DFT results

r2SCAN+rVV10 predicts that NaCdCl3 (Pnma) has a total magnetic moment per atom of 0.00 μ_B/atom.
r2SCAN meta-GGA predicts that AuNb (Cmme, orthorhombic) has a compression modulus of 166 GPa.
r2SCAN+rVV10 gives a (114) slab of Sn2CdBeP4 (I-4, tetragonal) (remark: may be polar) a surface energy per unit area of 0.97 J m-2.
r2SCAN+rVV10 gives the (0001) surface of Ho2SnI2 (R-3m) (remark: 4f levels left out) a valence band maximum below the vacuum level of 4.21 eV.
r2SCAN meta-GGA gives Fe3Se8 (R-3) a density ρ of 5.76 g/cm3, an energy relative to competing phases of 66 meV/atom, an E_coh per atom of 3.31 eV per atom and an electronic density of states at the Fermi level N(EF) of 0.35 per eV per atom.
r2SCAN+rVV10 predicts that ZnCd2Te2Se (P3m1, trigonal) has a mean atomic volume of 30.2 Å^3/atom.
HSEsol gives ZnInAsTe (R3m) a calculated band gap of 0.97 eV.
HSE06, of the electrons alone, at long wavelengths gives LuAsO4 (I41/amd) a birefringence of 0.114 and a refraction index of 1.800.
r2SCAN+U predicts that La3FeO6 (Cmc21) has a density ρ of 5.94 g/cm3 and an energy relative to competing phases of 10 meV/atom.
r2SCAN+U gives Li4V7O12 (P21) a compression modulus of 151 GPa.
r2SCAN meta-GGA gives ZrCuNaS3 (Pnma, orthorhombic) an ion-clamped dielectric constant (r²SCAN) of 6.83.
G0W0 with spin-orbit coupling predicts that ThNCl (P4/nmm, tetragonal) has a calculated band gap of 4.15 eV. As measured, it has a band gap of 3.79 eV (UV-vis diffuse reflectance).
Boltzmann equation in r2SCAN+U gives MoAlO4 (Cmmm, orthorhombic) (remark: without scattering by spins) a κL,max/κL,min at 300 K from the r²SCAN+U phonon BTE of 1.31, a lattice thermal conductivity along the least conductive direction at 300 K (BTE, r2SCAN+U) of 18.24 W/(m·K) and an average lattice thermal conductivity at 300 K (r2SCAN+U) of 21.8 W/(m·K).
r2SCAN with the coupling to phonons gives Sc5CN4 (I4/m, tetragonal) a Sommerfeld coefficient γ (r2SCAN, SOC-corrected where applicable) of 8.12 mJ/(mol K²).
HSE06 hybrid DFT gives AlN (F-43m, cubic) a κ_lat (a axis, 300 K, HSE06 BTE) of 313.63 W/(m·K), a lattice thermal conductivity along the b axis at 300 K from the Boltzmann transport equation with HSE06 of 313.63 W/(m·K), a c-axis κl at T = 300 K obtained by solving the BTE at the HSE06 level of 313.63 W/(m·K), a Λ50 at 300 K (phonon BTE, HSE06) of 168.4 nm, an average isotopically pure lattice thermal conductivity at 300 K (BTE, HSE06) of 313.96 W/(m·K) and a relative contribution of four-phonon processes to the scattering of heat-carrying modes at 300 K, from the Boltzmann transport equation with HSE06 of 2.0 %. Measurements on AlN (P63mc) find a thermal conductivity of 260 W/(m K) (ceramic, >99.8% purity). Measurements on AlN (wurtzite, P63mc) find a thermal conductivity of 2.5 W/(cm K) (single crystal, 300 K).
r2SCAN meta-GGA gives a (151) slab of MAB phase AlMn2B2 a work function of 4.54 eV.